## Tl4V2O7 in P-3m1, #164
r2SCAN meta-GGA results
volumetric mass density: 7.21 g cm⁻³
energy relative to competing phases: -16 meV per atom
cohesion energy: 4.76 eV per atom
experiment: Tl4V2O7 (phase not stated): density 8.21 g/cm³ (292 K)

## SrAl2O4 in Pnma, #62
r2SCAN meta-GGA results
volume per atom: 10.2 A^3/atom
experiment: SrAl2O4 (P21): volume 13.71 Å³/atom (diffraction)

## TmCuMo2O8 in P2/c, #13
r2SCAN meta-GGA results
volumetric mass density: 6.47 g cm⁻³
energy relative to competing phases: 12 meV per atom

## BaAu2 in P6/mmm, #191
r2SCAN meta-GGA results
E_f: -0.82 eV per atom

## CaB4 in P4/mbm, (001) surface
r²SCAN+rVV10 results
E_surf: 2.50 J/m2

## Rb2MnV2O7 in P42/mnm, #136
r²SCAN+U results
modulus of rigidity (G): 16 GPa
Young modulus: 42 GPa

## Zr5InBi3 in P63/mcm, (0001) surface
r2SCAN meta-GGA results
E_surf: 1.22 J/m2

## Rb2TiO3 in Cmce, #64
HSE06 hybrid DFT results
computed min. direct gap: 5.64 eV
computed band gap with SOC: 5.62 eV

## Ba2MnZn2As2O2 in I4/mmm, (105) surface
r2SCAN meta-GGA results
r2SCAN molecular adsorption energy of NH3: -0.66 eV

## Sr2Pd6Ge in C2/m, #12, Fe_i center
r2SCAN meta-GGA results
remark: with the framework broken
binding energy of a single interstitial Fe atom: -2.15 eV

## spinel La2CdSe4
r²SCAN+rVV10 results
magnetic moment: 0.00 Bohr magnetons per atom

## HgZn2O3 in Fdd2, interstitial Ne
r2SCAN meta-GGA results
remark: with the framework broken
binding energy of a single interstitial Ne atom: -2.26 eV

## HoRh2Si2 in I4/mmm, #139
r2SCAN meta-GGA results
volumetric mass density: 8.82 g cm⁻³
energy relative to competing phases: -101 meV per atom
electronic DOS g(E_F): 0.42 per eV per atom

## Cu2Ga2Te3Se in C2, #5
the study of doping limits (r²SCAN, against HSE06's band edges) results
n-type doping limit below the conduction band minimum: 0.55 eV
p-type doping limit relative to the valence band maximum: -0.31 eV
max(n-type doping limit below CBM, p-type doping limit above VBM): 0.55 eV

## Li3Y5S8 in R-3m
r²SCAN+rVV10 results
bulk modulus K: 69 GPa

## Zn3In2Te6 in R3, #146
r²SCAN+rVV10 results
hydrogenic donor binding energy: 16.1 meV
donor Bohr radius: 39.2 Å
total (electronic + ionic) dielectric constant ε_0 for screening of a point charge: 11.4